Simulation summary

TaAs2 [No. 12], +1% (001) biaxial strain | MS-B86bl | volume per atom: 18.1 Å³ per atom
Ga2Si2O7 [No. 12] | TASK | directionally averaged hole effective mass (harmonic mean): 1.784 m_e
orthorhombic NiTiSi [No. 62], +1% axial strain in the [100] direction | CHGNet 0.3.0 (machine-learned potential) | volume per atom: 13.3 Å³ per atom; vs experimental value: unstrained NiTiSi (Pnma): volume = 13.19 Å³/atom (diffraction)
RuWMoO8 [Cm], +0.75% biaxial strain in the (100) plane | PBEsol+DMFT | highest long-lived on-site d-electron moment in the paramagnetic (PM) phase: 0.337 μB | maximum instantaneous local moment of a d shell: 1.582 μB | mass enhancement m*/m: 1.263
Mg3Co2 [No. 164] | WC | computed energy band gap: 0.00 eV
PbPd6Bi [Amm2] | MACE-MPA-0 (machine-learned potential) | Hill-averaged shear modulus G_H: 39.30 GPa | VRH Young's modulus: 107.1 GPa | ω_max(Γ) of the simulation cell: 156.8 1/cm | configurational energy (P4/mmm ordering taken as zero): 1.763 meV atom⁻¹ | Voigt-Reuss-Hill Poisson ratio ν_VRH: 0.363 | aggregate compressional wave velocity V_P: 3.846 km/s
Ga4In2Te5Se [No. 8] | OFR2 | directionally averaged hole effective mass (harmonic mean): 0.387 m_e
Ag4SnBi [F-43m] | SevenNet-l3i5 (machine-learned potential) | volume per atom: 21.5 Å³ per atom
InMo3O9 [No. 183], [0001] axis strained by +3.6%, remaining dimensions unchanged | HSE | computed energy band gap: 0.00 eV
Ir2AgCu3Al2 [R3m], -1% biaxial strain in the (0001) plane | PET-MAD-S 1.6 (machine-learned potential) | volume per atom: 13.1 Å³ per atom
RuNb [No. 221], lattice fixed to that of VRu | PET-OMat-S (machine-learned potential) | Hill-averaged shear modulus G_H: 57.50 GPa | VRH Young's modulus: 165.7 GPa | elastic constant C11: 484.9 GPa | elastic constant C12: 454.6 GPa | elastic constant C44: 128.0 GPa | Voigt-Reuss-Hill Poisson ratio ν_VRH: 0.441
SnTiS2Te2 [No. 164] | r2SCAN+rVV10 | formation energy per atom: -0.70 eV atom⁻¹
V2Ag3LiK2O8 [No. 81], -2% (001) biaxial strain | r²SCAN | out-of-plane strain normal to (001): 4.507 %
AlAgSiTe4 [No. 82], [001] axis strained by +2.4%, remaining dimensions unchanged | B1WC | computed energy band gap: 1.94 eV
WAlO4 [C2/m], +2% biaxial strain in the (100) plane | HSE | computed direct gap E_g,dir: 2.354 eV | elastic strain energy: 10.39 meV atom⁻¹ | average of the two in-plane principal stresses (tension taken as positive): 8.614 GPa
MgBeO2 [No. 122] | MACE-MPA-0 (machine-learned potential) | Hill-averaged shear modulus G_H: 74.93 GPa | VRH Young's modulus: 192.3 GPa | elastic constant C11: 225.2 GPa | elastic constant C12: 111.7 GPa | elastic constant C13: 124.1 GPa | elastic constant C33: 171.5 GPa
TiSi3TaC5 [No. 156] | r²SCAN | formation energy per atom: -0.22 eV atom⁻¹
In6BAs7 [R3m] | r²SCAN | volume per atom: 26.5 Å³ per atom
PdCo [No. 166], under 12 GPa | SevenNet-l3i5 (machine-learned potential) | volume per atom: 12.7 Å³ per atom
V3NbCN3 [No. 156] | PET-OMat-S (machine-learned potential) | softest optical mode frequency at q = 0 (negative if unstable): 150.2 1/cm
Al3Co2 [No. 139] | GGA-PBEsol | density of electronic states g(E) within roughly 0.2 eV on either side of the Fermi level: 0.450 states/eV per atom | DOS spin polarization near E_F: 2.93 % | maximum site-projected spin moment: 0.547 μB
C6N4 [Pm-3m] | DD-RSH-CAM | computed energy band gap: 5.59 eV
CrPt6P [P4/mmm] | GGA-PBEsol | volume per atom: 14.6 Å³ per atom
WV2ZrN2 [No. 99] | r²SCAN | density of electronic states g(E) within roughly 0.4 eV on either side of the Fermi level: 0.501 states/eV per atom